Calculated properties

According to DFT-PBE, ScSn2TaO6 (space group Amm2) has a harmonic average of the effective mass of holes over crystal directions of 0.583 m₀.
At the SevenNet-l3i5 (machine-learned potential) level, ordered Ga0.25Al0.75As (space group P2/m) (-1% equibiaxial strain in (100)) shows a V/N of 19 Å³ per atom.
At the DFT-r2SCAN level, BaSr2Ge3O9 (space group P4/mmm) shows a ΔHf of -2.4 eV/atom.
According to HSE06@PBE, ordered Ge0.5Si0.5O2 (space group C2221) ([001] axis strained uniaxially by +1%) has a calculated energy gap of 6.1 eV.
According to rev-vdW-DF2, Sc2Ge2Te5 (space group P-3m1) has a unit-cell edge length a of 4.169 angstrom, a c-axis lattice parameter of 17.06 angstrom, a crystallographic density Dx of 5.646 g/cm3, an avg. NN distance rNN of 2.916 angstrom, a shortest Te–neighbor distance in the first coordination shell of 2.843 angstrom and a longest Te bond length in the first coordination shell of 3.065 angstrom.
According to MS2, Zr2TiNbC2Si2 (space group Pmm2) has a calculated energy gap of 0.0 eV.
According to DFT-PBE, ordered InP0.2As0.8 (space group I-4) (-3% axial strain along [100] at fixed cross-section) has a strain energy of 6.645 meV per atom and an axial stress under uniaxial loading (tensile positive) of -2.499 GPa.
At the rigid-ion Morse (force field) level, magnesium metastannate (space group Pnma) shows a V/N of 11 Å³ per atom.
At the DFT-PBE level, a sheet of Ta2PdS6 (+0.5% biaxial strain in its plane) shows an electronic density of states near the Fermi level (within about 0.2 eV) of 0.115 states/eV per atom, a strain energy of 0.550 meV per atom and a mean in-plane 2D stress (positive = tensile) of 0.592 N/m.
At the DFT-PBEsol level, CuMnV2Se7 (space group C2) shows a V/N of 23 Å³ per atom.
Experimentally, unstrained PbTiO3 (P4mm) has a volume of 12.66 Å³/atom (90 K, diffraction). According to DFT-PBEsol, lead titanate (space group R3m) ([0001] axis strained uniaxially by -2%) has a V/N of 12 Å³ per atom.
According to rev-vdW-DF2, Sn2Ge2Se3Te (space group Pm) ([010] axis strained uniaxially by +1.6%) has a conduction-band effective mass of 0.20 m₀.
In the lab, unstrained Tl2CdSnTe4 (I-42m) shows a = 8.425, c = 7.217 Å (175 K, diffraction). At the DFT-PBE level, Tl2CdSnTe4 (space group I-42m) ([110] axis strained uniaxially by -0.75%) shows a unit-cell edge length a of 8.667 angstrom, a c-axis lattice parameter of 7.320 angstrom, a crystallographic density Dx of 6.947 g/cm3, an avg. NN distance rNN of 3.031 angstrom, a shortest Tl–neighbor distance in the first coordination shell of 3.632 angstrom and a longest Tl bond length in the first coordination shell of 3.724 angstrom.
When SrSnO3 (Pnma) is measured, the band gap is 4.16 eV. At the GW (G0W0@LDA) level, cubic strontium stannate (space group Pm-3m) shows a calculated energy gap of 3.2 eV.
At the rSCAN level, LiAg2Ga (space group Fm-3m) (lattice fixed to that of LiAg2Al) shows an electronic density of states near the Fermi level (within about 0.2 eV) of 0.259 states/eV per atom and an average band velocity magnitude at EF of 12.73 10⁵ m/s.
Experimentally, unstrained Ag (Fm-3m) has a band gap of 0 eV (a metal, no gap). According to DFT-PBEsol, fcc silver (+2% axial strain along [001] at fixed cross-section) has a calculated energy gap of 0.0 eV.
According to SevenNet-l3i5 (machine-learned potential), half-Heusler niobium iron antimonide has a V/N of 18 Å³ per atom.
According to DFT-PBE, MnP-type nickel germanide (-3% equibiaxial strain in (010)) has an electronic density of states near the Fermi level (within about 0.2 eV) of 0.299 states/eV per atom and an avg. in-plane stress (+ = tension) of -4.523 GPa.
At the DFT-r2SCAN level, Pb2Si (space group Imm2) ([100] axis strained uniaxially by -0.75%) shows an electronic density of states near the Fermi level (within about 0.2 eV) of 0.168 states/eV per atom, a strain energy of 0.335 meV per atom and an axial stress under uniaxial loading (tensile positive) of -0.301 GPa.
According to DFT-PBE, Rb3NbO8 (space group I-42m) has a calculated energy gap of 2.8 eV.
At the DFT-PBEsol level, GdPtSn2 (space group P4/mmm) shows a V/N of 21 Å³ per atom.
At the GFN1-xTB (tight binding) level, CdZnGa4O8 (space group F-43m) (-1.2% equibiaxial strain in (110)) shows a V/N of 12 Å³ per atom.
At the DFT-PBE level, AgGaOS (space group P3m1) (at 7.5 GPa) (remark: doubtful) shows an average band velocity magnitude at EF of 3.063 10⁵ m/s.
At the PET-MAD-S 1.6 (machine-learned potential) level, Sr2Ta2Ir4Ga (space group C2/m) (remark: without LO-TO splitting) shows a maximum zone-center phonon frequency (no LO-TO splitting) of 276 cm^-1.